Computed values

Within r2SCAN+D4, 1T-SiTe2 in P-3m1 is found to have a sliding energy barrier of 1.74 meV/Å^2 and an interlayer sliding barrier (at the harder gap if there are two) of 1.74 meV/Å^2.
Within r²SCAN, Sc6Se5 in C2/m, monoclinic is found to have a volume per atom of 21.2 A^3/atom.
The (110) surface of Mn2VGe in Fm-3m was studied in RPBE (remark: relaxed again to a volume 11% smaller than its try's), where its H adsorption energy (RPBE) equals -0.78 eV, its E_ads of CO (RPBE) equals -1.72 eV and its RPBE-calculated ΔE_ads(H) − ΔE_ads(CO) equals 0.94 eV.
Within r2SCAN+rVV10, ZnAlSbTe in R3m is found to have a hydrogenic donor ionization energy ED of 17.1 meV, an effective Bohr radius of a hydrogenic donor of 38.1 Å and an effective static dielectric constant seen by a point charge of 11.1.
Ca6GeO8 in Fm-3m was studied in HSE06, where its computed bandgap equals 4.36 eV.
Ru63Rh in Fmm2 was studied in r²SCAN, where its ΔEf equals 0.00 eV/atom.
Experimentally, WIr (Pmma) has a volume of 14.78 Å³/atom (diffraction). Within r2SCAN, at 300 K with vibrations, B19 WIr in Pmma is found to have a vibrationally corrected r²SCAN volume at 300 K of 14.96 A^3/atom.
NbZrN2(10-10) surface in P6_3/mmc, hexagonal was studied in r²SCAN, where its workfunction equals 3.26 eV.
Ba2ZnP2O8 in P2_1/c, monoclinic was studied in r²SCAN, where its total magnetic moment per atom equals 0.00 Bohr magnetons per atom.
Within r²SCAN, NbHf2C3 in Pnma, orthorhombic is found to have a calculated density of 11.18 g cm⁻³, an energy above the convex hull of competing phases of 5 meV atom⁻¹, an atomization energy per atom of 7.95 eV/atom and an electronic DOS g(EF) of 0.24 per eV per atom.
Bi4SeS2 in R-3m, rhombohedral was studied in r2SCAN+D4, where its ΔEf equals -0.28 eV/atom.
rocksalt YO was studied in r2SCAN+rVV10, where its volume per atom equals 13.7 A^3/atom.
An interstitial Br atom in Ta3HoO9 in P2_1/m, monoclinic was studied in the study of a defect in HSE06 (with r2SCAN's lattice and size correction) (remark: 4f levels left out), where its HSE06 donor ionization energy equals 2.08 eV, its defect acceptor charge transition level (CTL) relative to EV from the HSE06 hybrid functional equals 2.87 eV and its distance of the deepest charge transition level from the closer band edge, calculated with HSE06 equals 2.08 eV.
Within r²SCAN, a neutral Tb-site vacancy in zircon VTbO4 (under terbium-rich conditions) is found to have a defect formation enthalpy ΔHf of 16.29 eV.
SnXe7I8F56(010) surface in C2/m, monoclinic was studied in r2SCAN+rVV10 (remark: perhaps lowered by a distortion), where its surface energy per unit area equals 0.22 J/m^2.
Within r2SCAN+U, a neutral O-site vacancy in Co2P2O7 in P2_1/c, monoclinic (under oxygen-rich conditions) is found to have a defect formation enthalpy ΔHf of 4.24 eV.
Si as a dilute alloying solute in Hf5CN4 in R-3m, rhombohedral was studied in r²SCAN, where its ΔH_sol(Si) equals 2.20 eV, its enthalpy of solution of Si at saturation equals 2.75 eV and its V(cell with one Si solute) − V(pristine cell) equals 13.6 Å³.
CdAg2SiO4 in Pc, monoclinic was studied in r²SCAN, where its calculated density equals 6.18 g cm⁻³, its energy above the convex hull of competing phases equals 46 meV atom⁻¹ and its atomization energy per atom equals 4.34 eV/atom.
Within PBEsol, Cr2V2C3(001) surface in C2/m, monoclinic (non-spin-polarized) is found to have a workfunction of 4.05 eV.
Within LDA, an interstitial N atom in AuSr2Ge2 in C2/m, monoclinic is found to have an Eb of one added N atom of 0.34 eV, an effective volume of one added nitrogen atom of 7.6 Å³ and a M_tot(host cell + one N atom) − M_tot(host cell) of 0.00 μ_B.
Within HSE06, AgFe8Ga7Te8O48 in P312 is found to have a ΔEf of -1.31 eV/atom.
Within r²SCAN, Ti7Nb8FeC16 in P-1 is found to have a bulk modulus B of 278 GPa.
NaKO in P4/nmm, tetragonal was studied in r²SCAN, where its r2SCAN electronic dielectric constant equals 2.90.
Ti2NiO5 in Cmcm, orthorhombic was studied in r²SCAN, where its bulk modulus B equals 187 GPa.
Within HSE06, CuSi2Sb3 in Cc, monoclinic is found to have a computed lowest direct bandgap of 0.47 eV and a computed band gap including spin-orbit coupling of 0.00 eV.
Within r2SCAN+rVV10, InGaAlSb3 in Imm2 is found to have a bulk modulus B of 53 GPa.
MnNi2Te3 in P2_1/m, monoclinic was studied in r2SCAN+rVV10, where its exfoliation energy normalised by in-plane area equals 26.0 meV/Å^2.
WC-type ZrS(10-11) surface was studied in r²SCAN, where its surface energy per unit area equals 1.64 J/m^2.
Within DD-RSH-CAM with spin-orbit coupling, SrZrO3 in R3m is found to have a computed energy by which the lowest direct gap exceeds the band gap with the DD-RSH-CAM functional of 0.51 eV.
Within r²SCAN, ZnPtTb2(10-1) surface in P2_1/m, monoclinic is found to have a surface energy per unit area of 0.97 J/m^2.
Within HSE06, MnNi12Ca7O32 in Cm, monoclinic is found to have a ΔEf of -1.45 eV/atom.
Ca2V2O7 in P-1 was studied in r²SCAN, where its effective static dielectric constant seen by a point charge equals 13.0.